PBE gives the (100) surface of SnSiO<sub>4</sub> (space group I-4, No. 82) (8.0 Å thick layer) an ionization energy of 8.4 eV.
HSE06@PBE predicts that a two-dimensional (2D) nanosheet of In<sub>4</sub>Se<sub>3</sub>S (space group C2/m, No. 12) (1-layer-thick film) (remark: doubtful) has an ionization energy of 6.5 eV.
r²SCAN predicts that the (010) surface of In4AlSb5 (space group Cm) (4.6 Å film) has an ionization energy of 5.1 eV.
SCAN gives the (11-20) surface of Sn2STe (space group R-3m) (4.3 Å film) an ionization energy of 5.0 eV.
optB86b-vdW gives a two-dimensional (2D) nanosheet of 2H-SnS<sub>2</sub> (2L) an ionization energy of 6.8 eV. As measured, SnS2 (P-3m1) has an ionisation energy of 6.44 eV (single crystal, 300 K, slight surface contamination, possible band bending, XPS).
HSE06@PBE predicts that the (010) surface of GeSiO<sub>4</sub> (space group Cmmm, No. 65) (9.2 Å thick layer) has an ionization energy of 8.9 eV.
revPBE gives a sheet of PtSSe (space group P-3m1) (1 layer) (remark: doubtful) an ionization energy of 6.2 eV.
HSE06@PBE predicts that the (100) surface of rutile GeO<sub>2</sub> (space group P4<sub>2</sub>/mnm, No. 136) (8.8 Å thick layer) has an ionization energy of 9.9 eV.
r2SCAN+rVV10 gives a two-dimensional (2D) nanosheet of W<sub>2</sub>MoS<sub>4</sub>Se<sub>2</sub> (space group Cm, No. 8) (2L) (remark: doubtful) an ionization energy of 5.8 eV.
PBEsol predicts that the (110) surface of TiRuO<sub>4</sub> (space group I4<sub>1</sub>md, No. 109) (4.6 Å thick layer) has an ionization energy of 6.2 eV.
LDA predicts that the (100) surface of Si<sub>3</sub>C<sub>2</sub>Ge (space group Imm2, No. 44) (8.1 Å thick layer) has an ionization energy of 5.2 eV.
r²SCAN predicts that the (010) surface of Ta<sub>2</sub>O<sub>5</sub> (space group Pmmn, No. 59) (6.5 Å thick layer) has an ionization energy of 5.9 eV.
HSE06 gives a two-dimensional (2D) nanosheet of SnSSe (space group P3m1, No. 156) (2L) an ionization energy of 6.5 eV.
PBEsol predicts that the (11-20) surface of SrCa<sub>4</sub>S<sub>5</sub> (space group R-3m, No. 166) (4.0 Å thick layer) has an ionization energy of 4.9 eV.
PBE gives a (11-20)-oriented film of CdZnO<sub>2</sub> (with a thickness of about 8 Å, orientation given in the ordered crystal's own axes) an ionization energy of 5.7 eV.
PBEsol predicts that the (10-10) surface of GaSc<sub>2</sub>N<sub>3</sub> (space group P-3m1, No. 164) (5.5 Å thick layer) has an ionization energy of 5.4 eV.
WC predicts that the (010) surface of Cu2InAlO4 (space group C2/m) (4.6 Å film) has an ionization energy of 4.9 eV.
PBEsol predicts that the (11-20) surface of CdHgZn<sub>3</sub>S<sub>5</sub> (space group R3m, No. 160) (7.8 Å thick layer) has an ionization energy of 6.0 eV.
PBEsol predicts that the (001) surface of Na<sub>2</sub>S (space group Pnma, No. 62) (8.3 Å thick layer) has an ionization energy of 3.8 eV.
MS2 predicts that the (11-20) surface of Cd<sub>5</sub>S<sub>3</sub>Se<sub>2</sub> (space group R3m, No. 160) (4.3 Å thick layer) has an ionization energy of 6.1 eV.
HSE06@PBE predicts that a two-dimensional (2D) nanosheet of alpha-GeSe (2L) has an ionization energy of 4.8 eV. Experimentally, GeSe (orthorhombic layered, Pnma) has an ionisation energy of 5.48 eV (XPS).
PBEsol gives Ti substituting for Nb in a sheet of NbSe2Br2 (1 in 6) an ionization energy of 5.1 eV.
PW91 gives a sheet of 2H-WS2 (space group P63/mmc) (5 layers) an ionization energy of 5.2 eV. Experiment gives WS2 (R3m) an ionisation energy of 5.74 eV (film, 1 layer).
PBE predicts that the (100) surface of In2AlAs3 (space group I-4m2) (8.5 Å film) has an ionization energy of 5.0 eV.